{"formula": "Mg3HgSe4", "sg": "Pmn21", "xc": "HSE06 hybrid DFT", "calculated largest energy gap near the Fermi level [eV]": 2.526, "calculated energy gap between occupied and unoccupied states [eV]": 2.526}
{"formula": "In2GaP2As", "sg": "Cm", "case": "substitutional Cd impurity at the In site (Cd_{In}) (next to 1 As and 3 P), site fraction 1/12", "xc": "DFT (PBEsol)", "calculated largest energy gap near the Fermi level [eV]": 0.360, "calculated energy gap between occupied and unoccupied states [eV]": 0.000}
{"formula": "beryllium cadmium zinc sulfide (BeCdZn2S4)", "sg": "Cm", "case": "substitutional Se impurity at the S site (Se_{S}) (site 1 of 8), site fraction 1/16", "xc": "HSE06 hybrid DFT", "calculated largest energy gap near the Fermi level [eV]": 2.956, "calculated energy gap between occupied and unoccupied states [eV]": 2.956}
{"formula": "ScNbPt2Sn2 intermetallic", "sg": "Pmn21", "xc": "HSE06 hybrid DFT", "calculated largest energy gap near the Fermi level [eV]": 0.908, "calculated energy gap between occupied and unoccupied states [eV]": 0.908}
{"formula": "magnesium cadmium oxide (Mg2CdO3)", "sg": "Cc", "case": "neutral O monovacancy (V_{O}) (site 1 of 3), 36-atom simulation cell", "xc": "HSE06 hybrid DFT", "calculated largest energy gap near the Fermi level [eV]": 2.530, "calculated energy gap between occupied and unoccupied states [eV]": 2.530}
{"formula": "CuHfNS", "sg": "R-3m", "xc": "B3PW91", "calculated largest energy gap near the Fermi level [eV]": 2.232, "calculated energy gap between occupied and unoccupied states [eV]": 2.232}
{"formula": "SnPtO4", "sg": "P2/m", "xc": "HSE06 hybrid DFT", "calculated largest energy gap near the Fermi level [eV]": 1.549, "calculated energy gap between occupied and unoccupied states [eV]": 1.549}
{"formula": "InGa2AlAs4", "sg": "Amm2", "case": "Sn substituting for In, 1 in 8", "xc": "HSE06 hybrid DFT", "calculated largest energy gap near the Fermi level [eV]": 1.088, "calculated energy gap between occupied and unoccupied states [eV]": 0.000}
{"formula": "beta-Al2TiO5", "sg": "Cmcm", "case": "Pd substituting for Al, 25% Pd", "xc": "r2SCAN meta-GGA", "calculated largest energy gap near the Fermi level [eV]": 0.510, "calculated energy gap between occupied and unoccupied states [eV]": 0.510}
{"formula": "Ag3TaSSe3", "sg": "R3m", "case": "substitutional Au impurity at the Ag site (Au_{Ag}), site fraction 1/12", "xc": "HSE06 hybrid DFT", "calculated largest energy gap near the Fermi level [eV]": 2.294, "calculated energy gap between occupied and unoccupied states [eV]": 2.294}
{"formula": "Mg2GaSbN4", "sg": "Pmn21", "case": "substitutional Na impurity at the Mg site (Na_{Mg}), site fraction 1/8", "xc": "HSE06 hybrid DFT", "calculated largest energy gap near the Fermi level [eV]": 1.558, "calculated energy gap between occupied and unoccupied states [eV]": 0.514, "total spin moment per cell [μ_B]": 1, "max. atomic spin moment ms [μ_B]": 0.420}
{"formula": "Sr3SeF3", "sg": "R-3", "xc": "HSE06 hybrid DFT", "calculated largest energy gap near the Fermi level [eV]": 2.375, "calculated energy gap between occupied and unoccupied states [eV]": 1.359}
{"formula": "BaZrSiO5", "sg": "C2/c", "xc": "HSE06 hybrid DFT", "calculated largest energy gap near the Fermi level [eV]": 5.695, "calculated energy gap between occupied and unoccupied states [eV]": 5.695}
{"formula": "CdHg2Te3", "sg": "I-4m2", "xc": "HSE06 hybrid DFT", "calculated largest energy gap near the Fermi level [eV]": 0.399, "calculated energy gap between occupied and unoccupied states [eV]": 0.399}
{"formula": "ordered Na0.5Li0.5SnBr3", "sg": "R3", "case": "substitutional Al impurity at the Sn site (Al_{Sn}) (site 1 of 2), site fraction 1/6", "xc": "HSE06 hybrid DFT", "calculated largest energy gap near the Fermi level [eV]": 1.868, "calculated energy gap between occupied and unoccupied states [eV]": 1.868, "total spin moment per cell [μ_B]": 1, "max. atomic spin moment ms [μ_B]": 0.349}
{"formula": "cubic inverse perovskite Ca3GeO", "case": "substitutional Cl impurity at the O site (Cl_{O}), site fraction 1/8", "xc": "HSEsol", "calculated largest energy gap near the Fermi level [eV]": 0.231, "total spin moment per cell [μ_B]": 1.001, "max. atomic spin moment ms [μ_B]": 0.014, "experiment": "undoped Ca3GeO (Imma): band gap 0.8 eV (powder, diffuse reflectance)"}